DFT results

* strontium metatantalate [C2/m, monoclinic], +1% biaxial strain in the (100) plane: PBEsol volume 14.8 Å^3/atom; vs experiment: unstrained SrTa2O6 (Pnma): volume = 13.12 Å³/atom (diffraction)
* HfZr2S3Te3 [Cm, monoclinic]: OFR2 N(E) within ~0.2 eV of EF 0.166 states/eV per atom
* Hf5S3Se6Te [P3m1, trigonal]: HSE06 (remark: doubtful: it includes the strain energy of another functional's geometry) formation enthalpy -1.53 eV atom⁻¹
* ScBi2SeS3Cl [Cm, monoclinic], +1.5% biaxial strain in the (001) plane: r²SCAN computed band gap 2.00 eV
* La4Y3AlO12 [P-1, triclinic], -2.4% biaxial strain in the (100) plane: r²SCAN computed band gap 4.78 eV
* Ta2Fe3Al [P4/mmm, tetragonal]: optB88-vdW N(E) within ~0.2 eV of EF 0.682 states/eV per atom, spin polarisation near the Fermi level 64.18 %, largest local magnetic moment (spin contribution) 0.974 Bohr magnetons
* WSiC2 [R3m, rhombohedral], -0.8% uniaxial strain along [1-100]: r²SCAN volume 11.6 Å^3/atom
* Cr2PdSe6 [P-31m, trigonal], at 2 GPa: PBEsol volume 18.6 Å^3/atom
* CdZnAsH [R-3m, rhombohedral]: MACE-MPA-0 (machine-learned potential) formation enthalpy 0.05 eV atom⁻¹
* Ta4C3P [R-3m, rhombohedral], on the lattice of Zr4C3P: PET-OMat-S (machine-learned potential) bulk modulus B0 142 GPa
* MnCu4Hg5 [P4/mmm, tetragonal], -1.2% biaxial strain in the (001) plane: r²SCAN N(E) within ~0.2 eV of EF 0.288 states/eV per atom, spin polarisation near the Fermi level -9.52 %, largest local magnetic moment (spin contribution) 4.119 Bohr magnetons, average in-plane stress (tensile positive) -1.425 GPa
* ditungsten nitride [P-31m, trigonal], on the lattice of Cr2N: OFR2 N(E) within ~0.2 eV of EF 0.399 states/eV per atom